DFT results

compound  symmetry  system  method  result  experimental value
Ti8O15  P-1  -  r2SCAN+U  largest atomic moment 0.53 μB; magnetisation 0.00 T; lead of parallel spins over the best other order -11 meV per magnetic atom  -
hexagonal GdMgIn  P$\bar{6}$2m  -  r2SCAN+rVV10  density 6.40 g/cm³; energy above competing phases -52 meV/atom; cohesive energy 3.40 eV/atom; states at Fermi level 0.14 per eV per atom  -
Ca3Pt2Zn  Pnma  -  r²SCAN  computed band gap 0.00 eV  -
zinc-blende ZnSe  -  -  r²SCAN  volume 22.7 Å³/atom  volume 22.76 Å³/atom (diffraction)
YTiP  P4/nmm  -  r2SCAN+rVV10  bulk modulus 109 GPa  -
ilmenite-type LiNbO$_3$  -  (0001) surface  r²SCAN  surface energy 0.33 J/m2  -
delafossite CuFeO2  R-3m  (01-12) surface  r2SCAN+U+rVV10  surface energy 0.97 J/m2  -
monoclinic Sc$_5$Ru  C2/m  -  r²SCAN  volume 22.2 Å³/atom  -
monoclinic Ba$_6$Ag$_5$  C2/m  -  r²SCAN  computed band gap 0.00 eV  -
monoclinic Mn$_2$Se$_3$  C2/m  -  r²SCAN  largest atomic moment 4.12 μB; magnetisation 0.86 T; size of the spin polarisation at Fermi level 100 %; lead of parallel spins over the best other order 34 meV per magnetic atom  -
YSbSe3  P21/m  -  r2SCAN+rVV10  bulk modulus 32 GPa  -
monoclinic NaBiO$_2$  C2/c  -  HSE06  formation energy -1.31 eV/atom  -